Computed values

Calculations on LiCN in Pnma (+1.2% shear strain between [001] and [010]) with PBEsol (remark: doubtful) yield a hole eff. mass (directional harmonic avg.) of 6.200 mₑ. Calculations on Ta5Mn4Ni in P4/mmm with PBEsol yield a ΔH$_f$ of -0.23 eV/atom. With SCAN+rVV10, we obtain for copper cyanide in P6mm a hole eff. mass (directional harmonic avg.) of 2.056 mₑ. With r²SCAN, we obtain for Cr3Hf2Ta3C8 in P2/m (+4.5% uniaxial strain along [001]) a total magnetic moment per atom of 0.43 μB/atom. In the lab, BiSCl (Pnma) shows a volume of 25.79 Å³/atom (diffraction). Calculations on demicheleite-(Cl) (bismuth thiochloride) with rev-vdW-DF2 yield a mean atomic volume of 25.9 Å^3/atom. Calculations on Zr$_2$Pd$_2$InBi in I$\bar{4}$2d with WC yield a calculated E$_g$ (direct) of 0.407 eV. With PBEsol, we obtain for LiCdBN$_2$ in I$\bar{4}$m2 a Debye temperature from elastic wave velocities of 317.7 K. With PBEsol, we obtain for Pd$_4$AuCuSn$_2$ in Pmmm (-4.5% biaxial strain in the (001) plane) a lowest optical phonon frequency at Γ (imaginary shown as negative) of 51.52 cm⁻¹. Calculations on AgBC$_4$PN$_3$ in R3m (-2.4% uniaxial strain along [11-20]) with PBEsol (remark: doubtful) yield a hole eff. mass (directional harmonic avg.) of 2.064 mₑ. With vdW-DF3-opt2, we obtain for Li$_3$AgSc$_8$Ni$_4$ in I4/mmm a density of states N(E) averaged over approximately E$_F$ ± 0.4 eV of 0.872 states/eV per atom. With HSE06, we obtain for Sr2AsBr in R-3m a ΔH$_f$ of -1.77 eV/atom. Experimentally, C10H4Cl4N2O2 (C2/c) at ambient pressure has a volume of 13.57 Å³/atom (173 K, diffraction). With rVV10, we obtain for C10H4Cl4N2O2 in C2/c (at 3 GPa) a mean atomic volume of 11.5 Å^3/atom. Calculations on Pb$_4$Ga$_4$GeS$_{12}$ in P$\bar{4}$2$_1$c (+2.4% biaxial strain in the (001) plane) with PET-OMAD-S (machine-learned potential) (remark: without LO-TO splitting) yield a top zone-centre optical mode of 384 cm⁻¹. Calculations on Y$_3$Al$_3$In$_2$N$_8$ in P2/m with HSE06 yield an average distance from the Al site to its 6 nearest neighbors of 2.277 Å. Calculations on chi-WCo$_3$ with PBEsol yield a total magnetic moment per atom of 0.19 μB/atom. As measured, unstrained ZnIn2Se4 (alloy, I-42m) has a smallest direct gap of 1.82 eV. With HSE06+D3, we obtain for zinc indium selenide in R3m (+1% biaxial strain in the (0001) plane) a calculated E$_g$ (direct) of 0.790 eV, an E$_{strain}$ of 1.688 meV/atom and an average in-plane stress (tensile positive) of 1.086 GPa. Calculations on CsNaHgBi in R3m with HSE06 yield a calculated band-gap energy of 0.00 eV. Calculations on Cu$_2$MnHfS$_4$ in I$\bar{4}$2m with HSE06 yield a calculated band-gap energy of 2.76 eV. Calculations on lead(IV) fluoride in C2/c with r²SCAN+D3(BJ) yield a conduction-band effective mass of 0.48 mₑ. With PBEsol, we obtain for InGaTe$_2$ in I222 a ΔH$_f$ of -0.22 eV/atom. With r²SCAN+rVV10, we obtain for GaAl$_5$N$_5$Sb in P3m1 a density of states N(E) averaged over approximately E$_F$ ± 0.4 eV of 0.089 states/eV per atom. Calculations on Ag$_2$MgSnS$_4$ in Ama2 with r²SCAN yield a mean atomic volume of 23.9 Å^3/atom. Calculations on Mg$_6$Rh$_2$Pt in P$\bar{3}$m1 (-1% biaxial strain in the (0001) plane) with r²SCAN yield a density of states N(E) averaged over approximately E$_F$ ± 0.2 eV of 0.257 states/eV per atom, an E$_{strain}$ of 2.144 meV/atom and an average in-plane stress (tensile positive) of -2.083 GPa. Calculations on Zn2MgWO6 in P21/c with HSE06 yield a calculated band-gap energy of 4.12 eV. Calculations on Hg$_{2}$SSeSn$_{2}$Te$_{2}$ in R3m with HSE06 yield a calculated band-gap energy of 0.00 eV. With PET-OMat-S (machine-learned potential), we obtain for Sr3Si2SnGe in Imm2 a mean atomic volume of 28.7 Å^3/atom. Calculations on Ta₃ReS₆Se₂ in Imm2, orthorhombic with HISS yield a calculated band-gap energy of 0.00 eV. Calculations on AuAsSe4 in C2/c with PBEsol yield a calculated band-gap energy of 0.39 eV. With r²SCAN, we obtain for Cu$_2$CdO$_4$ in I4$_1$/a (+3% biaxial strain in the (001) plane, other dimensions held) (remark: doubtful: two programs disagree under PBEsol) a calculated band-gap energy of 0.48 eV. In experiments on unstrained HgS (P3221), the volume is 23.55 Å³/atom (diffraction). Calculations on cinnabar (HgS) in P3221 (-1.5% biaxial strain in the (11-20) plane) with SevenNet-0+D3(BJ) (machine-learned potential) yield a mean atomic volume of 23.6 Å^3/atom. With PBEsol, we obtain for AlCoF₆ in R-3, rhombohedral a mean atomic volume of 11.4 Å^3/atom. Calculations on BaSrMgLaTe4 in P2/m with r²SCAN yield a density ρ of 5.313 g/cc, a ⟨d$_{NN}$⟩ of 3.176 Å, an a-axis length of 8.059 Å, a b lattice parameter of 4.575 Å, a c of 8.069 Å and a β (conventional cell) of 109.3 deg.